{"compound": "NiTcF6", "space_group": "Pn-3", "method": "r2SCAN+U", "largest atomic moment [μB]": 1.75, "magnetisation [T]": 0.11, "lead of parallel spins over the best other order [meV per magnetic atom]": -9}
{"compound": "NpCu₂Ge₂", "space_group": "I4/mmm, tetragonal", "method": "PBE", "largest atomic moment [μB]": 3.68, "magnetisation [T]": 0.00, "size of the spin polarisation at Fermi level [%]": 0.0, "lead of parallel spins over the best other order [meV per magnetic atom]": -4, "observed": "ordered moment 1.2 μB (ThCr2Si2 type, for Np)"}
{"compound": "LaGdIr₆B₄", "space_group": "P6/mmm, hexagonal", "method": "r²SCAN", "largest atomic moment [μB]": 7.04, "magnetisation [T]": 0.50, "size of the spin polarisation at Fermi level [%]": 2, "lead of parallel spins over the best other order [meV per magnetic atom]": 0.0}
{"compound": "AgMn₄F₁₂", "space_group": "Im3̄m, cubic", "method": "PBE", "largest atomic moment [μB]": 3.56, "magnetisation [T]": 0.80, "size of the spin polarisation at Fermi level [%]": 100, "lead of parallel spins over the best other order [meV per magnetic atom]": 47.4}
{"compound": "Zr₄TiPb₃", "space_group": "Cmcm, orthorhombic", "method": "PBE", "largest atomic moment [μB]": 0.22, "magnetisation [T]": 0.02, "size of the spin polarisation at Fermi level [%]": 15, "lead of parallel spins over the best other order [meV per magnetic atom]": 0.3}
{"compound": "ZrVCo", "space_group": "Cmcm, orthorhombic", "method": "r²SCAN", "largest atomic moment [μB]": 0.81, "magnetisation [T]": 0.00, "size of the spin polarisation at Fermi level [%]": 0.0, "lead of parallel spins over the best other order [meV per magnetic atom]": -22}
{"compound": "KNiPdF₅", "space_group": "Amm2, orthorhombic", "method": "r2SCAN+U", "largest atomic moment [μB]": 1.72, "magnetisation [T]": 0.00, "lead of parallel spins over the best other order [meV per magnetic atom]": -143}
{"compound": "CeMgCoIn4", "space_group": "P4/mmm", "method": "r²SCAN", "largest atomic moment [μB]": 1.34, "magnetisation [T]": 0.07, "size of the spin polarisation at Fermi level [%]": 18}
{"compound": "Sr₂OsO₅", "space_group": "C2/c, monoclinic", "method": "r²SCAN", "largest atomic moment [μB]": 0.80, "magnetisation [T]": 0.00, "lead of parallel spins over the best other order [meV per magnetic atom]": -18}
{"compound": "VFe5Si2", "space_group": "P4/mmm", "method": "PBE", "largest atomic moment [μB]": 2.69, "magnetisation [T]": 0.64, "size of the spin polarisation at Fermi level [%]": 67}
{"compound": "Cs₃Co₂Fe₂O₈", "space_group": "C2, monoclinic", "method": "r2SCAN+U", "largest atomic moment [μB]": 3.55, "magnetisation [T]": 0.04, "lead of parallel spins over the best other order [meV per magnetic atom]": -468}
{"compound": "YMn₃Co₃P₄", "space_group": "P6̄m2, hexagonal", "method": "PBE", "largest atomic moment [μB]": 1.28, "magnetisation [T]": 0.00, "size of the spin polarisation at Fermi level [%]": 0.0, "lead of parallel spins over the best other order [meV per magnetic atom]": -9}
{"compound": "MgNi₂Cl₆", "space_group": "Fdd2, orthorhombic", "method": "PBE", "largest atomic moment [μB]": 1.48, "magnetisation [T]": 0.00, "lead of parallel spins over the best other order [meV per magnetic atom]": -2}
{"compound": "GdRu₂P₂", "space_group": "I4/mmm, tetragonal", "method": "r²SCAN", "largest atomic moment [μB]": 7.07, "magnetisation [T]": 0.00, "size of the spin polarisation at Fermi level [%]": 0.0, "lead of parallel spins over the best other order [meV per magnetic atom]": -19}
{"compound": "YMnIn", "space_group": "Imma, orthorhombic", "method": "r²SCAN", "largest atomic moment [μB]": 4.07, "magnetisation [T]": 0.00, "size of the spin polarisation at Fermi level [%]": 0.0, "lead of parallel spins over the best other order [meV per magnetic atom]": -56}
{"compound": "Li2Ni3F8", "space_group": "R-3m", "method": "r2SCAN+U", "remark": "the magnetic order is undecided", "largest atomic moment [μB]": 1.74, "magnetisation [T]": 0.48, "lead of parallel spins over the best other order [meV per magnetic atom]": 0.0}
{"compound": "VBe₁₂ (vanadium beryllide)", "space_group": "I4/mmm, tetragonal", "method": "PBE", "largest atomic moment [μB]": 0.47, "magnetisation [T]": 0.00, "size of the spin polarisation at Fermi level [%]": 0.0, "lead of parallel spins over the best other order [meV per magnetic atom]": -5}
{"compound": "NaGdSiS₄", "space_group": "P2₁, monoclinic", "method": "HSE06", "largest atomic moment [μB]": 6.99, "magnetisation [T]": 0.00, "lead of parallel spins over the best other order [meV per magnetic atom]": 0.0}
{"compound": "Cr₃VCl₂F₆", "space_group": "C2/m, monoclinic", "method": "r2SCAN+rVV10", "largest atomic moment [μB]": 3.13, "magnetisation [T]": 0.43, "lead of parallel spins over the best other order [meV per magnetic atom]": -2}
{"compound": "LiCrVF₆", "space_group": "P4₂nm, tetragonal", "method": "PBE", "largest atomic moment [μB]": 2.71, "magnetisation [T]": 0.67, "lead of parallel spins over the best other order [meV per magnetic atom]": 6}
{"compound": "V2O(PO4)", "space_group": "P-1", "method": "r2SCAN+rVV10", "largest atomic moment [μB]": 1.97, "magnetisation [T]": 0.00, "lead of parallel spins over the best other order [meV per magnetic atom]": -263, "observed": "V2O(PO4) (C2/c): ordered moment 1.4 μB (single crystal, for V, 4 K, single-crystal neutron diffraction); VP0.5O2.5 (alloy, C2/c): saturation moment per atom 0.0775 μB (2 K, magnetisation)"}
{"compound": "Ba₃Ni₃ReO₁₂", "space_group": "Cm, monoclinic", "method": "r2SCAN+U", "largest atomic moment [μB]": 1.07, "magnetisation [T]": 0.00}
{"compound": "Ta3MnFe2", "space_group": "P-3m1", "method": "PBE", "largest atomic moment [μB]": 1.09, "magnetisation [T]": 0.24, "size of the spin polarisation at Fermi level [%]": 68, "lead of parallel spins over the best other order [meV per magnetic atom]": 13}
{"compound": "K₂NiMnF₆", "space_group": "I4/mmm, tetragonal", "method": "r2SCAN+U", "largest atomic moment [μB]": 4.20, "magnetisation [T]": 0.00, "lead of parallel spins over the best other order [meV per magnetic atom]": -59}
{"compound": "FePt₂Cu", "space_group": "I4/mmm, tetragonal", "method": "r²SCAN", "largest atomic moment [μB]": 3.44, "magnetisation [T]": 0.86, "size of the spin polarisation at Fermi level [%]": 30, "lead of parallel spins over the best other order [meV per magnetic atom]": 109.3}
{"compound": "Sr3Fe3O8", "space_group": "Cm", "method": "r²SCAN", "largest atomic moment [μB]": 3.63, "magnetisation [T]": 0.27, "lead of parallel spins over the best other order [meV per magnetic atom]": -224}
{"compound": "Cd₂MnO₃", "space_group": "P31m, trigonal", "method": "r2SCAN+U", "largest atomic moment [μB]": 4.03, "magnetisation [T]": 0.00, "lead of parallel spins over the best other order [meV per magnetic atom]": -33}
{"compound": "Na₂FeS₂", "space_group": "Ibam, orthorhombic", "method": "r²SCAN", "largest atomic moment [μB]": 3.28, "magnetisation [T]": 0.00, "lead of parallel spins over the best other order [meV per magnetic atom]": -8}
{"compound": "CrSeF", "space_group": "I4/m", "method": "PBE", "largest atomic moment [μB]": 2.64, "magnetisation [T]": 0.65, "lead of parallel spins over the best other order [meV per magnetic atom]": 0.1}
{"compound": "Tl₄GdTe₃", "space_group": "I4/mcm, tetragonal", "method": "r2SCAN+rVV10", "remark": "the magnetic order is undecided", "largest atomic moment [μB]": 7.17, "magnetisation [T]": 0.35, "size of the spin polarisation at Fermi level [%]": 16, "lead of parallel spins over the best other order [meV per magnetic atom]": 4}
{"compound": "ThFe₃Al₂", "space_group": "P6/mmm, hexagonal", "method": "r²SCAN", "largest atomic moment [μB]": 2.60, "magnetisation [T]": 0.00, "size of the spin polarisation at Fermi level [%]": 0.0, "lead of parallel spins over the best other order [meV per magnetic atom]": -75}
{"compound": "Ra₂NiRhO₆", "space_group": "Fm3̄m, cubic", "method": "r2SCAN+U", "largest atomic moment [μB]": 1.71, "magnetisation [T]": 0.00, "lead of parallel spins over the best other order [meV per magnetic atom]": -6}